Within MACE-MPA-0 (machine-learned potential), monoclinic InCr$_2$Y$_6$N$_3$ [C2/m] (remark: not the ground state) is found to have a B$_0$ of 66 GPa.
Within r2SCAN, monoclinic V$_3$Si$_5$Ge [C2] is found to have a mean density of states in a window of roughly ±0.4 eV centred on E$_F$ of 0.445 states/eV per atom, a max. Γ phonon freq. (computed cell) of 427.3 cm⁻¹ and an energy of mixing ΔE$_{mix}$ (reference states: VGe$_2$ and VSi$_2$, both in space group P6222) of 17.99 meV per atom.
Within HSE06, hexagonal AuScO$_2$ [P6$_3$/mmc] is found to have a calculated bandgap energy of 3.0 eV.
monoclinic barium bismuthate [C2/m] was studied in SevenNet-0 (machine-learned potential) (remark: without LO-TO splitting), where its top zone-centre optical mode equals 432 cm⁻¹. Experiment gives it a highest zone-centre phonon of 565 cm⁻¹ (breathing-distorted perovskite, Raman scattering).
hexagonal xenon (Xe) [P6$_3$/mmc] was studied in sX-LDA, where its calculated minimum direct band gap equals 6.825 eV. Experimentally, Xe (fcc, Fm-3m) has a band gap of 9.3 eV.
orthorhombic In$_3$Pd$_3$Pt$_3$Sc$_2$Zr [Imm2] (under biaxial strain of -2% in the (100) plane) was studied in HISS, where its cell volume per atom equals 17 Å³/atom.
Within PET-OMat-S (machine-learned potential), cubic ZnRhZrMg [F$\bar{4}$3m] is found to have a lowest optical phonon frequency at Γ (imaginary shown as negative) of 96.58 cm⁻¹.
Within PBEsol, trigonal B$_3$As$_2$Sb [P3m1] is found to have a cell volume per atom of 15 Å³/atom.
Within PBEsol, trigonal PtSrSO$_6$ [P312] is found to have a lowest optical phonon frequency at Γ (imaginary shown as negative) of 124.4 cm⁻¹, an average high-frequency dielectric constant of 4.651, a long-wavelength index of refraction (isotropic average) of 2.157 and a birefringence (n$_e$ − n$_o$) of -0.514.
Within WC, monoclinic AlInBP$_3$ [Cm] is found to have a reciprocal of the direction-averaged inverse hole effective mass of 0.274 m₀.
Within PBEsol, tetragonal GaSrP [P4/nmm] (lattice parameters set to SrSnP values) is found to have a mean density of states in a window of roughly ±0.2 eV centred on E$_F$ of 0.210 states/eV per atom.
Within vdW-DF-cx, rhombohedral Cu$_2$NiSr [R3m] is found to have a formation energy from the elements of 0.0 eV atom⁻¹.
tetragonal Tl$_2$Se$_5$ [I4/m] was studied in PET-OMAD-S (machine-learned potential), where its cell volume per atom equals 28 Å³/atom.
Within PET-MAD-S 1.6 (machine-learned potential), tetragonal ZnPd$_2$MgLa [I$\bar{4}$m2] (remark: without LO-TO splitting) is found to have a top zone-centre optical mode of 260 cm⁻¹.
tetragonal Ta$_2$BaP$_2$ [I4/mmm] was studied in r2SCAN+SOC, where its cell volume per atom equals 22 Å³/atom.
tetragonal CoRuZrSi$_2$ [I$\bar{4}$m2] was studied in HISS, where its mean density of states in a window of roughly ±0.2 eV centred on E$_F$ equals 0.305 states/eV per atom.
Within optB88-vdW, rhombohedral lead hafnate (PbHfO$_3$) [R3m] (at 15 gigapascals) is found to have a cell volume per atom of 13 Å³/atom. In experiments on PbHfO3 (Pbam) at ambient pressure, the volume is 14.10 Å³/atom (100 K, diffraction).
Within r2SCAN, CaZrO3 [R3c] is found to have a m$_e$* of 1.95 m₀.
Within r2SCAN+SOC, orthorhombic ordered NbAs$_{0.125}$P$_{0.875}$ [Cmm2] is found to have a formation energy from the elements of -1.1 eV atom⁻¹.
Within r2SCAN+rVV10+SOC, Rb2PbF2Cl2 [I4/mmm] is found to have a m$_e$* of 0.65 m₀.
trigonal GaTaTiC [P$\bar{3}$m1] (under biaxial strain of +1.5% in the (0001) plane) was studied in r2SCAN, where its strain perpendicular to the (0001) plane equals -1.001 %.
Within r2SCAN, trigonal ordered Cd$_{0.5}$Hg$_{0.5}$S$_{0.25}$Se$_{0.75}$ [P3m1] is found to have a cell volume per atom of 28 Å³/atom.
cubic Be$_3$MgSe$_4$ [P$\bar{4}$3m] was studied in PBEsol, where its cell volume per atom equals 19 Å³/atom.
Within SevenNet-l3i5 (machine-learned potential), TiV2C [Cmcm] (remark: doubtful: it relaxed to a cell whose proportions differ from the given one's by over 8%) is found to have a formation energy from the elements of -0.4 eV atom⁻¹.